| Compound | Symmetry | Case | Theory | Remark | Computed band gap [eV] | expt. |
|---|---|---|---|---|---|---|
| Ga2SeTe | R3m, rhombohedral | (0001) plane strained biaxially by -1.5% | PBE+D3(BJ) | - | 0.5 | GaTe0.5Se0.5 (alloy, monoclinic, C2/m): band gap 1.8 eV (nanostructure, photoluminescence) |
| Al6As2PSb3 | Pm, monoclinic | - | HSE06 hybrid DFT | - | 1.2 | - |
| Ca2FeMoSi2 | P-4m2, tetragonal | - | r2SCAN+rVV10 | - | 0.0 | - |
| InPS4 | I-4, tetragonal | +1.5% (100) biaxial strain, out-of-plane dimension fixed | HSE06@PBE | - | 3.4 | unstrained InPS4 (I-4): band gap 3.44 eV |
| C3GeSi4 | Cm, monoclinic | -1.5% [100] uniaxial strain | DFT (PBEsol) | - | 0.0 | - |
| TiSiO4 (titanium orthosilicate) | P-6m2, hexagonal | - | DFT-LDA | - | 4.0 | - |
| O8Si3Sn | C2/m, monoclinic | (010) plane strained biaxially by -3% | DFT (PBE) | - | 3.4 | - |
| Zr4Al2CO | P-3m1 | - | DFT (PBEsol) | - | 0.0 | - |
| BaGaGeH | P3m1, trigonal | - | DFT (PBE) | doubtful: the gap is so narrow that the bands may be crossed or inverted | 0.0 | - |
| defect chalcopyrite zinc gallium sulfide | - | (001) plane strained biaxially by -1% | AM05 | - | 2.4 | - |
| AlN5Nb4 | C2/m, monoclinic | (100) plane strained biaxially by -2% | AM05 | - | 0.0 | - |
| O6ScSr2Ta | P4/mmm, tetragonal | - | r2SCAN meta-GGA | - | 1.7 | - |
| NbO6Pb2Sb | Pmm2, orthorhombic | - | HSE06@PBE | - | 1.4 | - |
| Hf3Ti3N4O6 | Cm | +2.4% biaxial strain in the (001) plane | r2SCAN meta-GGA | - | 2.3 | - |
| HfS4Zr | - | 2D sheet, εyy = +3%, other strain components zero, y in-plane and ⊥ shortest lattice vector | PBE+SOC | - | 1.2 | - |
| β-cristobalite silicon dioxide | I-42d, tetragonal | (001) plane strained biaxially by +0.5% | HSE06@PBE | - | 7.5 | unstrained SiO2 (α-quartz, P3121): band gap 8.9 eV |
| rock-salt BaSe | Fm-3m | - | PBE0 | - | 3.6 | band gap 3.42 eV (NaCl type, single crystal, 2 K, indirect, X conduction band to Γ valence band) |
| MgSSeSn | P-6m2, hexagonal | under an applied pressure of 1.5 GPa | rev-vdW-DF2 | - | 0.3 | - |
| TaSe4 | P4/mcc | - | HSE06 hybrid DFT | - | 0.0 | - |
| AsIn2Sb | P3m1, trigonal | - | HSE03 | - | 0.0 | InAs0.50Sb0.50 (alloy, zinc blende, F-43m): band gap 0.11 eV (film, 5 K, magneto-infrared transmission) |
| CrTaO4 | Pmn21 | - | HSEsol | - | 2.0 | CrTaO4 (alloy, P42/mnm): band gap 2.82 eV (UV-vis diffuse reflectance) |
| CaCoMnP2 | I-4m2, tetragonal | - | DFT (PBEsol) | - | 0.0 | - |
| AlTaO4 (aluminium tantalate) | C2/m, monoclinic | - | DFT (PBEsol) | - | 4.1 | - |
| STeZn2 | P-4m2, tetragonal | (110) plane strained biaxially by -1.5% | PBE0@PBE | - | 2.5 | unstrained ZnS0.5Te0.5 (alloy): band gap 2.36 eV |